Benchmark for C3H4BrCdN3S (P21/c)

### Volume
| source | value | notes |
|---|---|---|
| r²SCAN+rVV10 | 13.55 Å³/atom | calculated |
| experiment | 14.35 Å³/atom | 296 K, diffraction |